ScGaAlInO6 (R3), -1.5% uniaxial strain along [0001] | HSE06 | calculated E_gap 5.09 eV
In₃AlP₃As (No. 1) | HSE06@PBE | calculated E_gap 1.66 eV
rock salt ZnTe (No. 225) | PBEsol | mean atomic volume 22.6 Å³/atom [lab value: ZnTe (F-43m): volume = 28.22 Å³/atom (diffraction)]
CuScS₂ (No. 122) | PBE | direction-averaged hole mass m_h (harmonic mean) 1.448 mₑ
NaGeNO (No. 29) | PET-MAD-S 1.6 (machine-learned potential) | mean atomic volume 12.9 Å³/atom
Cs₂PtBr₆ (No. 225) | PBEsol | CBM effective mass 0.50 mₑ
Hg2SeTe (P-4m2) | Stillinger-Weber (force field) | Voigt–Reuss–Hill shear modulus 16.10 GPa | E_VRH 43.29 GPa | C11 69.29 GPa | C12 31.11 GPa | C13 38.62 GPa | C33 62.66 GPa
hcp Hf (No. 194) | LDA | density of states within about 0.2 eV of the Fermi energy 0.821 states/eV per atom | mean carrier speed at the Fermi energy 3.850 10⁵ m/s
Mg2SnSiN4 (C2), +3.6% biaxial strain in the (001) plane, other dimensions held | PBE | direction-averaged hole mass m_h (harmonic mean) 5.136 mₑ | ΔE vs. the undeformed cell 32.42 meV per atom | average in-plane stress (σ_xx + σ_yy)/2 (tensile > 0) 10.90 GPa
19H-SiC (No. 156), (11-20) biaxial strain, ε_∥ = +2.25%, ε_⊥ = 0 | PBEsol | direction-averaged hole mass m_h (harmonic mean) 0.700 mₑ | ΔE vs. the undeformed cell 18.00 meV per atom | average in-plane stress (σ_xx + σ_yy)/2 (tensile > 0) 11.94 GPa [lab value: unstrained SiC (α, hexagonal, P63mc): hole mass = 1 m_e]
cubic perovskite BaNbO3 (Pm-3m) | CHGNet 0.3.0 (machine-learned potential) | mean atomic volume 14.3 Å³/atom [lab value: volume = 13.18 Å³/atom (diffraction)]
SnPtS₃Se, 2D sheet | PBE (remark: doubtful) | IP 6.20 eV
Hf₄Se₃S₅ (No. 8), Cm-ordered, unlike-pair fraction 58% | PET-OMAD-S (machine-learned potential) (remark: doubtful: it includes the strain energy of another functional's geometry) | enthalpy of formation -1.50 eV atom⁻¹
PtPdTe4 (P2/m) | PBE | calculated E_gap 0.00 eV
GeSb₂Se₂Te₂, 2D sheet, uniaxially strained by +2.25% along a shortest lattice vector, transverse dimensions unchanged | PBEsol | mean distance to the closest neighbouring atom 2.834 Å | geometric thickness (center to center of the outermost atoms) 10.62 Å | shortest bond length from Se to its first coordination sphere 2.620 Å | largest Se–ligand distance in the first coordination shell 2.801 Å
AlAg (No. 12) | r²SCAN | density of states within about 0.2 eV of the Fermi energy 0.349 states/eV per atom | mean carrier speed at the Fermi energy 9.887 10⁵ m/s
InAl₃P₂As₂ (No. 25), -1.6% uniaxial deformation along [100] | GFN1-xTB (tight binding) | mean atomic volume 22.5 Å³/atom
Ti₄InAl₃ (No. 65) | PET-OMAD-S (machine-learned potential) (remark: without LO-TO splitting) | maximum zone-center phonon frequency (no LO-TO splitting) 310 cm⁻¹
In₃AlSb₄ (No. 6) | LAK (remark: doubtful: the gap is so narrow that the bands may be inverted) | CBM effective mass 0.02 mₑ
NiMo₂ (No. 225) | r²SCAN | calculated E_gap 0.00 eV
Al2PAs (R3m), -1% uniaxial strain along [1-100] | HSE06@PBE | calculated minimum direct band gap 2.956 eV
Ta2O5 (Pbam), +1.2% biaxial strain in the (010) plane | LDA (remark: doubtful) | direction-averaged hole mass m_h (harmonic mean) 5.715 mₑ
Ta (No. 225) | PBEsol | density of states within about 0.2 eV of the Fermi energy 1.192 states/eV per atom | mean carrier speed at the Fermi energy 5.756 10⁵ m/s
HfSnSeS₃, 2D sheet | revPBE | IP 6.36 eV
YTaO₄ (No. 115) | PBEsol | cell parameter a 3.555 Å | unit cell dimension c 5.320 Å | density 8.247 g cm⁻³ | mean distance to the closest neighbouring atom 2.097 Å | min. NN distance for Ta 2.024 Å [lab value: YTaO4 (phase not stated): density = 7.5 g/cm³ (Nb-activated phosphor)]
MoCrB₈ (No. 12), -0.8% uniaxial deformation along [010] | PET-OMat-S (machine-learned potential) | mean atomic volume 8.0 Å³/atom
TiSi2O6 (C2) | PET-OMat-S (machine-learned potential) | mean atomic volume 15.4 Å³/atom
Cu₂NiAl (No. 216) | PBE | compression modulus 149 GPa
Br₂Cl₃F₃ (No. 8), -1.2% uniaxial deformation along [010] | LDA (remark: doubtful: it relaxed to a cell whose proportions differ from the given one's by over 8%) | direction-averaged hole mass m_h (harmonic mean) 2.433 mₑ | ΔE vs. the undeformed cell 0.262 meV per atom | uniaxial stress (+ tensile, − compressive) -0.341 GPa
ScGe₂SbTe₅ (No. 156), -2% isotropic strain within the (0001) plane | rev-vdW-DF2 | calculated minimum direct band gap 0.387 eV
CdHg₂SeTe₂ (No. 156), +3.6% shear deformation between [1-100] and [11-20] | PET-OMAD-S+D3(BJ) (machine-learned potential) | wavenumber of the lowest-lying optical phonon at the Brillouin zone centre (negative if imaginary) 12.65 cm⁻¹
AuPdZn₂ (No. 225) | PBE | density of states within about 0.2 eV of the Fermi energy 0.322 states/eV per atom | mean carrier speed at the Fermi energy 11.13 10⁵ m/s